VSSe, 2D slab, in the TiSSe lattice / LDA / largest local spin magnetic moment μ_spin 1.046 μ_B
Al4CoLa (Pmma) / PBE / largest local spin magnetic moment μ_spin 0.000 μ_B
NiGa2S4 (C2/m), +0.5% uniaxial strain along [010] / rev-vdW-DF2 / largest local spin magnetic moment μ_spin 1.059 μ_B / energy relative to the unstrained structure 0.111 meV per atom / uniaxial tensile stress (negative in compression) 0.523 GPa
Ga4Mn (Im-3m), +1.5% axial strain in the [111] direction / PBE / largest local spin magnetic moment μ_spin 1.238 μ_B / energy relative to the unstrained structure 1.708 meV per atom / uniaxial tensile stress (negative in compression) 2.137 GPa; vs measured: Ga4Mn (Im-3m): ordered moment = 0.8 μB (for Mn, at 1.5 K, by neutron powder diffraction, on a polycrystal)
FeOCl (P2/c), -0.5% axial strain in the [100] direction / HSE03 / largest local spin magnetic moment μ_spin 3.878 μ_B
Zr2VWSe8, sheet, on the lattice of Zr2VWS8 / LDA (remark: doubtful) / largest local spin magnetic moment μ_spin 0.750 μ_B
KGeVO4 (Pna21) / PBE+U / largest local spin magnetic moment μ_spin 1.880 μ_B
Sc2Fe2In (P4/mbm) / PBE / largest local spin magnetic moment μ_spin 2.000 μ_B
CuK2Cl4 (P4/mmm) / r2SCAN+rVV10 (remark: not the ground state) / largest local spin magnetic moment μ_spin 0.555 μ_B
MnCa2O4 (I41/acd) / PBE+U / largest local spin magnetic moment μ_spin 2.980 μ_B; vs measured: ordered moment = 2.6 μB (for Mn, 1.5 K, neutron powder diffraction)
CdMnTe2 (P3m1) / HSE03 (remark: not the ground state) / largest local spin magnetic moment μ_spin 4.497 μ_B
cubic perovskite MnRbF3 (Pm-3m) / LAK / largest local spin magnetic moment μ_spin 4.582 μ_B
MnPS3 (C2/m), biaxially strained by +0.8% in the (001) plane / rev-vdW-DF2 / largest local spin magnetic moment μ_spin 4.170 μ_B / energy relative to the unstrained structure 0.917 meV per atom / mean in-plane stress (negative in compression) 1.031 GPa; vs measured: unstrained MnPS3 (C2/m): ordered moment = 4.43 μB (for Mn, by neutron diffraction)
ZnCoTe2 (P-4m2), biaxially strained by +3% in the (001) plane / B3LYP / largest local spin magnetic moment μ_spin 2.273 μ_B
Cr2Li3SbO6 (C2/m) / r2SCAN / largest local spin magnetic moment μ_spin 3.660 μ_B
Eu3CeO4 (Amm2), at 15 GPa / HSE06 / largest local spin magnetic moment μ_spin 6.526 μ_B
VFeP2S6 (C2), -1% biaxial strain in the (001) plane / LDA / largest local spin magnetic moment μ_spin 2.906 μ_B
CoCdO2 (Cmmm) / PBEsol / largest local spin magnetic moment μ_spin 2.454 μ_B
MnTiSr2O6 (P4/mmm), at 8 gigapascals / PBE+U (remark: not the ground state) / largest local spin magnetic moment μ_spin 2.904 μ_B
Rh4CuCoO8 (F-43m) / revPBE / largest local spin magnetic moment μ_spin 2.471 μ_B
Ni6Gd3Si2 (Im-3m) / PBE+U / largest local spin magnetic moment μ_spin 6.920 μ_B
EuMn4Al8 (I4/mmm) / PBE+U / largest local spin magnetic moment μ_spin 6.660 μ_B
Fe3Zr2Si (P63/mmc) / PBE / largest local spin magnetic moment μ_spin 1.650 μ_B
Cs2MnFeS4 (Imm2), -2% biaxial strain in the (001) plane / PBE (remark: not the ground state) / largest local spin magnetic moment μ_spin 2.258 μ_B / energy relative to the unstrained structure 2.887 meV per atom / mean in-plane stress (negative in compression) -0.729 GPa
FeTe, 2D slab / PW91 / largest local spin magnetic moment μ_spin 1.802 μ_B
FeMg2Ba2F10 (C2/m) / r2SCAN / largest local spin magnetic moment μ_spin 3.700 μ_B
PtCrO2 (C2/m), biaxially strained by -1% in the (010) plane / PBEsol (remark: doubtful: the result may have an error that comes from the set-up or the analysis) / largest local spin magnetic moment μ_spin 2.145 μ_B
K4CrPtF12 (R-3m) / r2SCAN / largest local spin magnetic moment μ_spin 1.675 μ_B
Ta2MnBa3O9 (P-3m1) / PBE+U / largest local spin magnetic moment μ_spin 4.600 μ_B
MnP2O7 (P63/m), ↑↓↑↓ spin stacking of (0001) planes / PBE+U / largest local spin magnetic moment μ_spin 3.036 μ_B
NaLaMnO4 (P4/nmm) / r2SCAN / largest local spin magnetic moment μ_spin 2.730 μ_B
Fe3LaB4O12 (C2) / PBE+U / largest local spin magnetic moment μ_spin 4.360 μ_B